Computed values

SevenNet-l3i5 (machine-learned potential) run on orthorhombic Ru3Al (Immm) (remark: doubtful: it relaxed to a cell whose proportions differ from the given one's by over 8%) finished: arithmetic mean of the Voigt and Reuss shear moduli = 51.62 GPa, E_Hill = 144.8 GPa, ν_VRH = 0.403, longitudinal sound velocity vl (polycrystalline) = 5.662 km/s, S-wave velocity of the polycrystalline material = 2.282 km/s, elastic Debye temperature θD = 320.5 K
PET-OMat-S (machine-learned potential) run on orthorhombic ScGaN2 (Pmn2_1) finished: arithmetic mean of the Voigt and Reuss shear moduli = 59.21 GPa, E_Hill = 156.1 GPa
SevenNet-l3i5 (machine-learned potential) run on SnGe2SiO8 (Pmmm) finished: arithmetic mean of the Voigt and Reuss shear moduli = 122.4 GPa, E_Hill = 309.6 GPa, ν_VRH = 0.265, longitudinal sound velocity vl (polycrystalline) = 8.113 km/s, S-wave velocity of the polycrystalline material = 4.588 km/s, elastic Debye temperature θD = 705.2 K
PET-OMat-S (machine-learned potential) run on TiNbCN (P4/mmm) finished: arithmetic mean of the Voigt and Reuss shear moduli = 150.6 GPa, E_Hill = 381.8 GPa, elastic constant C11 = 476.2 GPa, elastic constant C12 = 209.5 GPa, elastic constant C13 = 136.3 GPa, elastic constant C33 = 548.1 GPa [experiment: TiNbCN (alloy, Fm-3m): Young's modulus 460 GPa (sound velocity)]
PET-OMAD-S (machine-learned potential) run on monoclinic In4B2AsP5 (Cm) finished: arithmetic mean of the Voigt and Reuss shear moduli = 41.68 GPa, E_Hill = 106.7 GPa, highest phonon frequency at q = 0 for the cell used in the calculation = 704.4 cm-1, energy of mixing ΔE_mix (reference states: In2BAs3 and In2BP3, both in space group Imm2) = -14.31 meV/atom
MACE-MPA-0+D3(BJ) (machine-learned potential) run on rhombohedral NaLiTaNbO6 (R3) finished: arithmetic mean of the Voigt and Reuss shear moduli = 65.82 GPa, E_Hill = 164.8 GPa, elastic constant C11 = 201.7 GPa, elastic constant C12 = 56.11 GPa, elastic constant C13 = 68.62 GPa, elastic constant C33 = 206.2 GPa
PBE+D3 run on cubic Ga4AsP3 (P-43m) finished: arithmetic mean of the Voigt and Reuss shear moduli = 49.52 GPa, E_Hill = 122.6 GPa, energy of mixing ΔE_mix (reference states: GaAs and GaP, both in space group F-43m) = 5.845 meV/atom, ν_VRH = 0.238, empirically estimated Vickers hardness = 7.477 GPa, longitudinal sound velocity vl (polycrystalline) = 5.779 km/s
LDA run on zinc-blende GaAs (F-43m) finished: arithmetic mean of the Voigt and Reuss shear moduli = 45.99 GPa, E_Hill = 114.2 GPa, elastic constant C11 = 116.7 GPa, elastic constant C12 = 52.15 GPa, elastic constant C44 = 58.32 GPa, ν_VRH = 0.242 [experiment: shear modulus 46.6 GPa, Young's modulus 116 GPa, C11 118.8 GPa (single crystal, 293 K, ultrasonic), C12 53.8 GPa (cubic, single crystal), C44 59.4 GPa (at room temperature, on a single crystal), Poisson's ratio 0.24]
MACE-MPA-0 (machine-learned potential) run on monoclinic In3GaPAs2Sb (Pm) finished: arithmetic mean of the Voigt and Reuss shear moduli = 22.69 GPa, E_Hill = 59.52 GPa, highest phonon frequency at q = 0 for the cell used in the calculation = 313.2 cm-1, energy of mixing ΔE_mix (reference states: In4PAs2Sb and Ga4PAs2Sb, both in space group Pmm2) = 7.812 meV/atom, ν_VRH = 0.311, empirically estimated Vickers hardness = 3.427 GPa
PBE run on tetragonal Na2HgSI (P4/mmm) finished: arithmetic mean of the Voigt and Reuss shear moduli = 8.35 GPa, E_Hill = 22.10 GPa, highest phonon frequency at q = 0 for the cell used in the calculation = 265.8 cm-1
SevenNet-0 (machine-learned potential) run on monoclinic YNbO4 (P2/c) finished: arithmetic mean of the Voigt and Reuss shear moduli = 56.37 GPa, E_Hill = 148.3 GPa, ν_VRH = 0.316, longitudinal sound velocity vl (polycrystalline) = 6.246 km/s, S-wave velocity of the polycrystalline material = 3.242 km/s, elastic Debye temperature θD = 463.2 K
MACE-MPA-0 (machine-learned potential) run on triclinic GeSiS3O (P1) finished: arithmetic mean of the Voigt and Reuss shear moduli = 16.41 GPa, E_Hill = 40.49 GPa, highest phonon frequency at q = 0 for the cell used in the calculation = 807.2 cm-1, energy of mixing ΔE_mix (reference states: GeSiO4 and GeSiS4, both in space group I-4) = 78.41 meV/atom, ν_VRH = 0.234, longitudinal sound velocity vl (polycrystalline) = 4.233 km/s
SevenNet-l3i5 (machine-learned potential) run on rhombohedral Sc4Al3GaO12 (R3) finished: arithmetic mean of the Voigt and Reuss shear moduli = 90.29 GPa, E_Hill = 234.3 GPa, highest phonon frequency at q = 0 for the cell used in the calculation = 702.9 cm-1
PET-MAD-S 1.6 (machine-learned potential) run on trigonal GeSi3C3Sn (P3m1) finished: arithmetic mean of the Voigt and Reuss shear moduli = 89.96 GPa, E_Hill = 223.7 GPa, elastic constant C11 = 249.6 GPa, elastic constant C12 = 82.94 GPa, elastic constant C13 = 77.02 GPa, elastic constant C33 = 343.4 GPa
MACE-MPA-0 (machine-learned potential) run on Pd finished: arithmetic mean of the Voigt and Reuss shear moduli = 46.28 GPa, E_Hill = 125.1 GPa, elastic constant C11 = 170.7 GPa, elastic constant C12 = 125.5 GPa, elastic constant C44 = 74.48 GPa, ν_VRH = 0.352 [experiment: shear modulus 43 GPa (polycrystal, coarse-grained, fully dense), Young's modulus 112 GPa (in tension), C11 234 GPa, C12 177.1 GPa (single crystal, 293 K, ultrasonic), C44 71.37 GPa (single crystal, 293 K, ultrasonic), Poisson's ratio 0.38 (polycrystalline average)]
SevenNet-l3i5 (machine-learned potential) run on HfMoN2 (P-6m2) finished: arithmetic mean of the Voigt and Reuss shear moduli = 106.4 GPa, E_Hill = 291.7 GPa, elastic constant C11 = 487.3 GPa, elastic constant C12 = 302.0 GPa, elastic constant C13 = 315.5 GPa, elastic constant C33 = 550.2 GPa
MACE-MPA-0 (machine-learned potential) run on monoclinic Lu2GeSiO7 (Cm) finished: arithmetic mean of the Voigt and Reuss shear moduli = 61.27 GPa, E_Hill = 161.5 GPa, highest phonon frequency at q = 0 for the cell used in the calculation = 993.7 cm-1
PBE run on trigonal SnGe4Si (P3m1) finished: arithmetic mean of the Voigt and Reuss shear moduli = 38.53 GPa, E_Hill = 94.12 GPa, elastic constant C11 = 111.0 GPa, elastic constant C12 = 32.17 GPa, elastic constant C13 = 24.88 GPa, elastic constant C33 = 121.2 GPa
PET-OMat-S (machine-learned potential) run on monoclinic HfTiSi4 (P2/c) finished: arithmetic mean of the Voigt and Reuss shear moduli = 94.33 GPa, E_Hill = 228.9 GPa
PET-OMat-S (machine-learned potential) run on ZnCd3As8 (C222) finished: arithmetic mean of the Voigt and Reuss shear moduli = 18.36 GPa, E_Hill = 47.01 GPa, highest phonon frequency at q = 0 for the cell used in the calculation = 251.6 cm-1, energy of mixing ΔE_mix (reference states: CdAs2 and ZnAs2, both in space group I4122) = 2.180 meV/atom, ν_VRH = 0.280, longitudinal sound velocity vl (polycrystalline) = 3.325 km/s
MACE-MPA-0 (machine-learned potential) run on orthorhombic W3SiGe5 (Fmm2) finished: arithmetic mean of the Voigt and Reuss shear moduli = 134.6 GPa, E_Hill = 323.8 GPa, ν_VRH = 0.203, longitudinal sound velocity vl (polycrystalline) = 5.604 km/s, S-wave velocity of the polycrystalline material = 3.421 km/s, elastic Debye temperature θD = 454.8 K
PET-OMat-S (machine-learned potential) run on monoclinic MgCdZn2Se2S2 (Cm) finished: arithmetic mean of the Voigt and Reuss shear moduli = 21.93 GPa, E_Hill = 58.02 GPa, highest phonon frequency at q = 0 for the cell used in the calculation = 335.8 cm-1, energy of mixing ΔE_mix (reference states: MgCdZn2Se4 and MgCdZn2S4, both in space group Cm) = -0.422 meV/atom
SevenNet-l3i5 (machine-learned potential) run on Co2Ir7Ag2Cu (Pm) finished: arithmetic mean of the Voigt and Reuss shear moduli = 53.36 GPa, E_Hill = 146.2 GPa, highest phonon frequency at q = 0 for the cell used in the calculation = 299.3 cm-1
PET-MAD-S 1.6 (machine-learned potential) run on cubic CsScCl3 (Pm-3m) finished: arithmetic mean of the Voigt and Reuss shear moduli = 21.37 GPa, E_Hill = 53.93 GPa, elastic constant C11 = 78.44 GPa, elastic constant C12 = 17.32 GPa, elastic constant C44 = 16.77 GPa
PBE run on tetragonal K2AlF5 (P4/mmm) finished: arithmetic mean of the Voigt and Reuss shear moduli = 18.02 GPa, E_Hill = 45.67 GPa, elastic constant C11 = 56.95 GPa, elastic constant C12 = 6.79 GPa, elastic constant C13 = 19.48 GPa, elastic constant C33 = 110.2 GPa
SevenNet-0 (machine-learned potential) run on orthorhombic MnCoPdNi (Pmm2) finished: arithmetic mean of the Voigt and Reuss shear moduli = 42.35 GPa, E_Hill = 111.1 GPa, ν_VRH = 0.311, longitudinal sound velocity vl (polycrystalline) = 4.103 km/s, S-wave velocity of the polycrystalline material = 2.147 km/s, elastic Debye temperature θD = 307.2 K
SevenNet-0 (machine-learned potential) run on LuAlTa2O8 (Immm) finished: arithmetic mean of the Voigt and Reuss shear moduli = 86.75 GPa, E_Hill = 224.1 GPa, highest phonon frequency at q = 0 for the cell used in the calculation = 798.1 cm-1, ν_VRH = 0.291, longitudinal sound velocity vl (polycrystalline) = 6.025 km/s, S-wave velocity of the polycrystalline material = 3.270 km/s
PET-MAD-S 1.6 (machine-learned potential) run on ScAlN2 (P4/mmm) finished: arithmetic mean of the Voigt and Reuss shear moduli = 186.2 GPa, E_Hill = 434.0 GPa, energy of mixing ΔE_mix (reference states: ScN and AlN, both in space group Fm-3m) = 188.0 meV/atom, ν_VRH = 0.165, longitudinal sound velocity vl (polycrystalline) = 10.55 km/s, S-wave velocity of the polycrystalline material = 6.684 km/s
PET-MAD-S 1.6+D3(BJ) (machine-learned potential) run on orthorhombic Ti2N2ClBr (Pmm2) finished: arithmetic mean of the Voigt and Reuss shear moduli = 30.78 GPa, E_Hill = 75.54 GPa
PET-OMat-S (machine-learned potential) run on rhombohedral Al5P4As (R3m) finished: arithmetic mean of the Voigt and Reuss shear moduli = 45.42 GPa, E_Hill = 114.3 GPa, elastic constant C11 = 147.7 GPa, elastic constant C12 = 49.32 GPa, elastic constant C13 = 39.82 GPa, elastic constant C33 = 157.8 GPa
PBE run on cubic Cd3HgSe4 (P-43m) finished: arithmetic mean of the Voigt and Reuss shear moduli = 14.18 GPa, E_Hill = 38.44 GPa, energy of mixing ΔE_mix (reference states: HgSe and CdSe, both in space group F-43m) = 3.564 meV/atom, ν_VRH = 0.355, longitudinal sound velocity vl (polycrystalline) = 3.272 km/s, S-wave velocity of the polycrystalline material = 1.551 km/s
PBE+D3 run on AlBAs2 (P-4m2) finished: arithmetic mean of the Voigt and Reuss shear moduli = 63.38 GPa, E_Hill = 153.7 GPa, ν_VRH = 0.212, longitudinal sound velocity vl (polycrystalline) = 6.381 km/s, S-wave velocity of the polycrystalline material = 3.857 km/s, elastic Debye temperature θD = 481.9 K